{"compound": "Sc3Zn2Al", "space_group": "Cmmm", "method": "DFT-r2SCAN", "mass density [g/cm3]": 4.32, "energy relative to competing phases [meV per atom]": 0, "atomization energy per atom [eV atom⁻¹]": 3.54, "DOS at E_F [per eV per atom]": 0.79}
{"compound": "Ni3S8", "space_group": "R-3", "method": "DFT-r2SCAN", "ΔH_f [eV atom⁻¹]": -0.30}
{"compound": "La2AlS", "space_group": "Cmcm", "system": "neutral V_Al center, under aluminum-rich conditions", "method": "DFT-r2SCAN", "E_form [eV]": 1.47}
{"compound": "Cu2MgSiSe4", "space_group": "Pmn2_1", "method": "HSEsol", "volume [A^3/atom]": 21.6, "observed": "volume 21.98 Å³/atom (293 K, diffraction)"}
{"compound": "La2RhSi", "space_group": "Amm2", "method": "DFT-r2SCAN", "shear modulus [GPa]": 14, "E-modulus [GPa]": 38}
{"compound": "Y2Ge", "space_group": "P-62m", "system": "compare: mixture", "method": "DFT-PBEsol", "PBEsol band gap [eV]": 0.00}
{"compound": "ScZr3 (20-21)", "space_group": "P6_3/mmc", "method": "the study of a molecule's splitting in DFT (r2SCAN, on a path from the gas that only a learned potential relaxed)", "remark": "on (20−21)", "dissociative adsorption barrier of gas-phase H2 (r2SCAN) [eV]": 0}
{"compound": "V3C2 (0 2 3)", "space_group": "Cmcm", "method": "r2SCAN+rVV10", "vacuum work function [eV]": 4.63}
{"compound": "Zr4C3N", "space_group": "R-3m", "system": "neutral V_N center, under nitrogen-rich conditions", "method": "DFT-r2SCAN", "E_form [eV]": 3.31}
{"compound": "K2PbTe2", "space_group": "P2_1/c", "method": "r2SCAN+rVV10", "shear modulus [GPa]": 7, "E-modulus [GPa]": 18}
{"compound": "ZrPtGe2", "space_group": "P4/nmm", "method": "DFT-r2SCAN", "compression modulus [GPa]": 135}
{"compound": "AuIn31Sn16S16", "space_group": "P1", "method": "r2SCAN+rVV10", "net spin moment [μ_B/atom]": 0.00}
{"compound": "CuMg2AlSe4", "space_group": "I-42m", "method": "HSE06 with spin-orbit coupling where it matters, at 300 K", "density of states effective mass of holes calculated with the HSE06 hybrid functional [m₀]": 1.47}
{"compound": "chrysoberyl-type BeCr2O4", "method": "DFT-r2SCAN", "mass density [g/cm3]": 4.65, "energy relative to competing phases [meV per atom]": -9, "atomization energy per atom [eV atom⁻¹]": 5.75, "observed": "density 4420 kg/m³"}
{"compound": "Bi15Sc16AlO48", "space_group": "R3", "method": "r2SCANh", "net spin moment [μ_B/atom]": 0.00}
{"compound": "Sc3MgIn", "space_group": "Cmcm", "method": "r2SCAN+rVV10", "mass density [g/cm3]": 3.98, "energy relative to competing phases [meV per atom]": 19, "atomization energy per atom [eV atom⁻¹]": 3.71, "DOS at E_F [per eV per atom]": 0.65}
{"compound": "Ag2GeO3", "space_group": "P2_12_12_1", "method": "DFT-HSE06", "calculated smallest direct band-gap energy E_g,dir [eV]": 1.52, "mass density [g/cm3]": 6.33, "energy relative to competing phases [meV per atom]": 8}
{"compound": "Pr2Sn2O7", "space_group": "Fd-3m", "method": "DFT-HSE06", "remark": "4f levels left out", "calculated smallest direct band-gap energy E_g,dir [eV]": 4.46}
{"compound": "ordered CdTe0.25S0.75", "space_group": "Pmn2_1", "method": "r2SCAN+rVV10", "compression modulus [GPa]": 57}
{"compound": "Hf3NiC", "space_group": "Cmcm", "system": "(010) surface, no spin", "method": "DFT-r2SCAN", "vacuum work function [eV]": 3.89}
{"compound": "cristobalite-type GaPO4", "space_group": "C222_1", "method": "DFT-HSE06", "net spin moment [μ_B/atom]": 0.00}
{"compound": "Ti4AlGe7", "space_group": "I-4m2", "system": "(118) surface", "method": "DFT-PBEsol", "γ_surf [J/m²]": 1.45}
{"compound": "ordered Mg0.75Zn0.25Te (1 1 0)", "space_group": "P-43m", "method": "r2SCAN+rVV10", "electron affinity (semilocal DFT) [eV]": 3.55, "ionization energy (IE) calculated with a semilocal XC functional [eV]": 5.95}
{"compound": "Sc3Rh4Zn", "space_group": "R-3m", "method": "DFT-r2SCAN", "ΔH_f [eV atom⁻¹]": -0.97}
{"compound": "Cd2GeS4", "space_group": "I-42m", "method": "DFT-HSE06", "calculated bandgap energy [eV]": 3.03}
{"compound": "rock-salt HfN", "space_group": "Fm-3m", "method": "DFT-r2SCAN", "ΔH_f [eV atom⁻¹]": -1.92, "observed": "formation enthalpy -88.24 kcal/mol, or -1.913 eV/atom (cubic)"}
{"compound": "orthorhombic Mo2NiB2 (1 1 2)", "system": "treated as non-magnetic", "method": "DFT-PBEsol", "γ_surf [J/m²]": 3.30}
{"compound": "TaNb2Mo2 (0 1 0)", "space_group": "Cmcm", "method": "DFT-r2SCAN", "molecular H2O adsorption energy (DFT, r2SCAN) [eV]": -0.61}
{"compound": "Mg2VO4", "space_group": "I41/amd", "system": "(110) surface", "method": "r2SCAN+U", "H2O adsorption energy at a metal or metalloid cation site [eV]": -0.95, "NH3 adsorption energy at a metal or metalloid cation site [eV]": -0.88, "ΔΔE_ads(H2O − NH3) at a metal/metalloid ion site [eV]": -0.07}
{"compound": "monoclinic Ga2O3", "method": "r2SCAN (on a learned potential's structures, which DFT didn't relax again where its forces were small, with any size correction from that potential's own relaxations)", "migration energy for vacancy-mediated O diffusion along the most favorable pathway [eV]": 1.34}
{"compound": "Tl2Sn2S3", "space_group": "C2/c", "method": "r2SCAN+rVV10", "volume [A^3/atom]": 27.3}
{"compound": "LaTb18Os35Si36", "space_group": "C2", "method": "DFT-r2SCAN", "ΔH_f [eV atom⁻¹]": -0.75}